Computed values

Compound & Space group & System & lab value & Method & Volume per atom [Å^3/atom] \\
\hline
LuAlSe3 & C2/m & - & - & PBE & 24.5 \\
Hf3CN2 & Immm & - & - & PBE & 12.0 \\
hexagonal NbWSe4 & P-6m2, no. 187 & - & - & rVV10 & 22.1 \\
InPS4 & I-4 & +1.5% uniaxial strain along [001] & unstrained InPS4 (I-4): volume = 23.87 Å³/atom (diffraction) & PET-OMAD-S (machine-learned potential) & 24.0 \\
WMoS4 & P-6m2 & +2% biaxial strain in the (0001) plane & - & PBE+D3(BJ) & 17.9 \\
Ag2AuI3 & P-3m1 & - & - & PBEsol & 26.4 \\
trigonal PbSi7C8 & P3m1, no. 156 & at 12 GPa & - & LDA & 10.5 \\
tetragonal NaYBi & I4/mmm, no. 139 & -3% biaxial strain in the (001) plane & - & revPBE & 29.1 \\
orthorhombic ScTaO4 & Cmmm, no. 65 & -2% biaxial strain in the (100) plane & - & PBEsol & 11.4 \\
hexagonal BaCl2 & - & - & BaCl2 (Fm-3m): volume = 32.95 Å³/atom (diffraction) & PBEsol & 28.5 \\
rhombohedral AlGaCO & R3m, no. 160 & at 20 GPa & - & PET-MAD-S 1.6 (machine-learned potential) & 10.6 \\
tetragonal AgCuAu & I4mm, no. 107 & at 16 GPa & - & PBE+rVV10L & 14.2 \\
PbSe & I4/mmm & - & PbSe (Fm-3m): volume = 28.67 Å³/atom (298 K, diffraction) & LDA & 27.1 \\
orthorhombic CsLiTa2O6 & Amm2, no. 38 & - & - & MACE-MPA-0 (machine-learned potential) & 13.7 \\
orthorhombic WSn3O8 & Pmmm, no. 47 & - & - & PBEsol & 12.2 \\
tetragonal IrPd2NiGe2 & P-4m2, no. 115 & +2.4% uniaxial strain along [100] & - & MACE-MPA-0 (machine-learned potential) & 15.0 \\